* Cr3N2 in R-3m, -2.4% uniaxial strain along [1-100]: DFT (PBEsol) (remark: without LO-TO splitting) highest Γ-point phonon frequency 662 1/cm
* C2HfN2Ti3 in Cmmm: r2SCAN meta-GGA V/N 10.4 Å³ per atom
* ZrNbSe2Te2 in P2/m: rVV10 K_0 35 GPa
* L12 AgPt3 in Pm-3m, +0.8% biaxial strain in the (001) plane: r2SCAN meta-GGA lowest optical phonon frequency at Γ (imaginary shown as negative) 114.5 1/cm
* Al2WZn in I-4m2: r2SCAN+rVV10 density of states within about 0.2 eV of the Fermi energy 0.123 states/eV per atom
* D022 NbNi3, +2% uniaxial strain along [001], other dimensions held: MS-PBEl density of states within about 0.2 eV of the Fermi energy 0.424 states/eV per atom, Fermi-surface average of v_F 4.027 10⁵ m/s, E(ε) − E(0) 5.007 meV/atom, uniaxial stress σ (positive in tension) 6.653 GPa
* MgZn2Se2Te in Imm2: HSE06 hybrid DFT lattice parameter a 4.179 Å, b 12.68 Å, lattice constant c 5.931 Å, crystal density 4.655 g/cm³, mean nearest-neighbor separation 2.519 Å
* Ag2In2Se3Te in C2: r2SCAN meta-GGA average distance between Te and its 4 nearest neighbours 2.786 Å, average distance between Se and its 4 nearest neighbours 2.643 Å
* GeNbTa in I4mm, on the lattice of TaNbSn: HSE12s computed band gap E_g 0.00 eV
* Al2P in C2/m: HSE06 hybrid DFT computed band gap E_g 0.00 eV
* Hg4SSe2Te in Pm, on the lattice of Cd4Se2STe: r2SCAN meta-GGA (remark: without LO-TO splitting) highest Γ-point phonon frequency 248 1/cm
* ordered Mg0.5Zn0.5O in C2/m, -3% uniaxial strain along [010], other dimensions held: HSE06 hybrid DFT computed direct gap E_g,dir 4.476 eV [experiment: Mg0.5Zn0.5O (alloy, P63mc): band gap 4.5 eV (film)]
* Ca2HP in P-3m1: DFT (PBEsol) (remark: doubtful: the cell is unstable against strain in DFT) C11 74.66 GPa, C12 20.41 GPa, C13 0.78 GPa, C33 62.92 GPa, C44 -4.60 GPa
* BrCl4Cs2ISn in I4mm: DFT-LDA hole conductivity effective mass (directional harmonic mean) 0.790 m₀, highest zone-center phonon frequency of the computed cell 287.1 1/cm, Cs2SnCl4Br2–Cs2SnCl4I2 mixing energy (I4/mmm endmembers as reference) 5.226 meV/atom
* Pt3S4Se2 in P3m1: rev-vdW-DF2 lowest optical phonon frequency at Γ (imaginary shown as negative) 29.52 1/cm
* Ga2N2NbTi3 in P3m1: BEEF-vdW ΔH_f -1.04 eV atom⁻¹
* BeGeK2Te4 in I-4, +2% biaxial strain in the (001) plane: DD-r2SCANH computed band gap E_g 1.77 eV
* HfTaZnGa in I-4m2: DFT (PBEsol) lowest optical phonon frequency at Γ (imaginary shown as negative) 107.2 1/cm
* Cu2S3Sc2Te in C2: PET-OMat-S (machine-learned potential) G_Hill 30.85 GPa, VRH Young's modulus 80.49 GPa, highest zone-center phonon frequency of the computed cell 357.9 1/cm, Hill-averaged Poisson ratio 0.305, polycrystalline longitudinal elastic wave velocity v_l 4.885 km s⁻¹, polycrystalline transverse sound velocity 2.589 km s⁻¹
* FeGaMnNi in F-43m: TM density of states within about 0.2 eV of the Fermi energy 0.550 states/eV per atom, Fermi-surface average of v_F 1.878 10⁵ m/s, spin polarization near the Fermi level 86.93 %, highest spin magnetic moment among all atomic sites 2.786 μ_B
* BaNb2O8Ti in P-3m1, +1.5% uniaxial strain along [11-20]: r2SCAN meta-GGA (remark: without LO-TO splitting) highest Γ-point phonon frequency 955 1/cm
* LaPd2Si in R-3m: DFT-LDA V/N 19.2 Å³ per atom
* S4SeTeZn6 in Cm: r2SCAN meta-GGA static k value 9.1
* MoN2Ti in P-6, on the lattice of ZrMoN2: DFT-LDA density of states within about 0.4 eV of the Fermi energy 0.266 states/eV per atom
* Sr3S2Se in P-3m1: DFT (PBEsol) V/N 27.6 Å³ per atom
* Ag3AuIn8 in Pm-3m: PET-OMAD-S (machine-learned potential) ΔH_f -0.08 eV atom⁻¹
* Cu2Ga2MgSc in P-3m1: DFT (PBEsol) C33 126.9 GPa, C44 36.90 GPa, ħω_p (directional average) 5.725 eV, basal-plane Drude plasma energy ħω_p 5.114 eV, c-axis Drude plasma frequency 6.784 eV, ρ × λ (directional average) 10.94 10⁻¹⁶ Ω m²
* foordite tin niobate, -4.5% biaxial strain in the (001) plane, other dimensions held: r2SCAN+D3(BJ)-ATM average ε_∞ 6.729, n_∞ (orientational average) 2.594
* MoRuV2 in P4/mmm: MACE-MPA-0 (machine-learned potential) G_Hill 95.27 GPa, VRH Young's modulus 255.3 GPa, C11 383.2 GPa, C12 220.7 GPa, C13 186.1 GPa, C33 437.7 GPa
* Ag2NiSi in I-4m2: DFT (PBEsol) V/N 14.1 Å³ per atom
* InSc in P4/mmm: DFT-LDA V/N 20.6 Å³ per atom
* Al2CuNiPt2Ti2 in P-4m2: DFT (PBEsol) ΔH_f -0.76 eV atom⁻¹